Crystal  Space group  Case  experiment  Method  Remark  Result
W$_2$O$_5$Cl$_2$  Cmm2  -  -  HSE06  -  calculated band gap 2.61 eV
CaMgGaN  Pmmn  -  -  r²SCAN+rVV10  -  net magnetic moment 0.00 μB/atom
Rh5Zn2Ga37  P422  wavelength: 633, thickness: 10  -  r2SCAN  -  mean absorption of a small sphere in water from 400 to 700 nm 9.3 μm² per μm³; mean absorption of a small sphere in water from 700 to 1350 nm 2.7 μm² per μm³; mean ε2 of the transitions between bands from 800 to 2500 nm 81.1
HfMoP  P-62m  -  -  r2SCAN  -  share of sunlight that a flat surface absorbs 50 %; plasmonic quality −ε1/ε2 at 633 nm 0.00; reflectance at 633 nm 49 %; transmittance of daylight through a film 10 nm thick 16 %; contrast of the reflectance between polarisations at 633 nm 2 points; mean ε2 of the transitions between bands from 800 to 2500 nm 20.2
K$_2$Ag$_3$BH$_4$  P3m1  wavelength: 633, thickness: 10  -  r2SCAN  -  yellowness b* 5; chroma C* 6; share of sunlight that a flat surface absorbs 37 %; transmittance of daylight through a film 10 nm thick 92 %; width of the hyperbolic range of photon energy 2.36 eV; contrast of the reflectance between polarisations at 633 nm 75 points
Rb2NbO3F  I4mm  -  -  r2SCAN  -  formation energy -2.78 eV/atom
Rh$_2$AgSn  Fm$\bar{3}$m  -  -  r2SCAN  -  density 11.32 g/cm³; energy above competing phases 28 meV/atom; cohesive energy 4.51 eV/atom; states at Fermi level 0.40 per eV per atom
LiCdBSe3  Cc  -  -  r²SCAN, static, by perturbation theory  -  powder's static d 18.39 pm/V; largest static d for like polarisations 27.41 pm/V
PdBiSb  P2$_1$3  -  -  PBEsol with the coupling to phonons  -  Sommerfeld coefficient γ 3.35 mJ/(mol K²)
NaInSeS  R3m  -  -  HSE06  -  calculated band gap 2.12 eV
vacancy-ordered double perovskite Cs₂PtCl₆  -  -  volume = 29.35 Å³/atom (diffraction)  r2SCAN  -  volume 30.7 Å³/atom
YCH  C2/m  -  -  r2SCAN  -  net magnetic moment 0.00 μB/atom
ScTaC$_2$  P4/mmm  -  -  r2SCAN  -  formation energy -0.77 eV/atom
MoO$_2$F$_2$  Fmm2  -  MoO2F2 (phase not stated): density = 3.49 g/cm³ (298 K)  r²SCAN+rVV10  -  density 4.37 g/cm³; energy above competing phases -32 meV/atom; cohesive energy 5.15 eV/atom
Rb$_2$HgF$_4$  I4/mmm  -  -  r²SCAN+rVV10  without LO-TO splitting  highest zone-center phonon frequency 401 cm-1
ZnZrO$_3$  R3c  -  -  r2SCAN  -  largest coupling of a longitudinal thickness vibration 4.4 %; largest longitudinal piezoelectric strain coefficient 5.4 pC/N; largest longitudinal piezoelectric stress coefficient 1.93 C/m²; largest transverse coefficient e31,f of a clamped film 1.47 C/m²; largest longitudinal piezoelectric voltage coefficient 19.8 mV m/N; largest harvesting figure e31,f²/ε 6.2 GPa